First-principles data

hybrid DFT (HSE06) gives a two-dimensional (2D) nanosheet of S2Te2TiW (remark: doubtful: this k-mesh is coarse for a metal) a workfunction of 4.88 eV. RPBE predicts that CsTiCl3 (P63/mmc) has a density of states within about 0.2 eV of the Fermi energy of 0.515 states/eV per atom and a spin polarization near the Fermi level of 87.10 %. DFT-PBEsol predicts that Co3Li2O8Ta (R-3m, #166) has an effective mass of electrons of 2.00 m0. DFT-PBE gives C2SiZr (P3m1, #156) (-2% biaxial strain in the (0001) plane) a volume of 13.1 Å³ per atom. DFT-PBE gives carbon (C) (Fd-3m, #227) (+3% uniaxial strain along [001]) a calculated minimum vertical band gap of 5.222 eV. Measurements on unstrained C (Fd-3m) find a smallest direct gap of 7.3 eV (ultraviolet reflectance with Kramers-Kronig analysis). PBE+D3(BJ) gives Sb8Se9Te3 (Pm, #6) (-1% uniaxial strain along [010]) a volume of 27.5 Å³ per atom. HSE06@PBE predicts that LaMo2NaO8 (I-4, #82) (at 4 GPa) has a calculated minimum vertical band gap of 5.320 eV. optB88-vdW gives Hf2Pd (I4/mmm, #139) a compression modulus of 139 GPa. DFT-PBEsol gives IOPSb2 (P4/nmm, #129) an E_form of -0.54 eV/atom. PET-OMat-S (machine-learned potential) predicts that Fe3Co3PtNi5 (Pm) has a volume of 11.5 Å³ per atom. DFT (r2SCAN) predicts that Ca5Mn4O15Ti (Pmm2, #25) has a net magnetic moment μ of 0.48 μ_B/atom. SCAN predicts that NiAs-type VP (P63/mmc) has a density of states within about 0.2 eV of the Fermi energy of 0.556 states/eV per atom and an average electron speed at the Fermi level of 2.669 10⁵ m/s. DFT (r2SCAN) gives a sheet of HfSnSe4 (on the lattice of HfSnS4) (remark: doubtful) a workfunction of 5.82 eV. MACE-MPA-0 (machine-learned potential) gives LaNbO4 (P-4m2) a min. optical phonon freq. at Γ (imag. as negative) of -221.8 cm⁻¹. DFT (LDA) predicts that CdZnSe2 (I-42d) has a C33 of 77.30 GPa, a C44 of 29.16 GPa, a Poisson's ratio (Voigt–Reuss–Hill average) of 0.348, a longitudinal wave speed c_L in a polycrystal of 4.026 km/s, a shear sound speed (polycrystalline) of 1.945 km/s and a Debye temperature (elastic) of 222.9 K. PET-MAD-S 1.6 (machine-learned potential) gives Au5Cu3Sn8 (P2/m) an E_form of -0.08 eV/atom. PBE+U gives Ag5CrSi2O8 (C2) a calculated gap between occupied and unoccupied bands at the sampled k-points (may overestimate the band gap, reported as 0 below 0.1 eV) of 0.19 eV. PET-MAD-S 1.6 (machine-learned potential) gives MgSSb2Zn3 (P4/mmm, #123) (remark: without LO-TO splitting) a highest optical phonon frequency at Γ of 292 cm⁻¹. PBE+D3(BJ) gives TaSn2S6 (P-3m1) a crystallographic density D_x of 5.330 g/cm^3, an average nearest-neighbour interatomic distance of 2.538 angstrom, a length of lattice vector a of 3.555 angstrom, a unit cell dimension c of 17.39 angstrom and an average nearest-neighbor distance at the 3-coordinate S site of 2.538 angstrom. DFT-PBE gives α-cristobalite SiO2 (P41212) (-1% uniaxial strain along [001]) an average transverse strain of -0.079 %. SevenNet-l3i5 (machine-learned potential) gives BaCaO6Zr2 (P4/mmm, #123) an E_form of -3.14 eV/atom. DFT-PBE predicts that strontium gallium tantalate (Sr2GaTaO6) (I4/m, #87) (-1% uniaxial strain along [001]) has a volume of 12.6 Å³ per atom. When unstrained Sr2GaTaO6 (I4/m) is measured, the volume is 12.27 Å³/atom (298 K, diffraction). MS2 predicts that HgS6Zn5 (P3m1, #156) has a hole effective mass (harmonic mean over directions) of 0.583 m0. DFT-PBEsol gives As2Sn2Sr (R-3m, #166) (-0.8% biaxial strain in the (0001) plane) a min. optical phonon freq. at Γ (imag. as negative) of 64.45 cm⁻¹.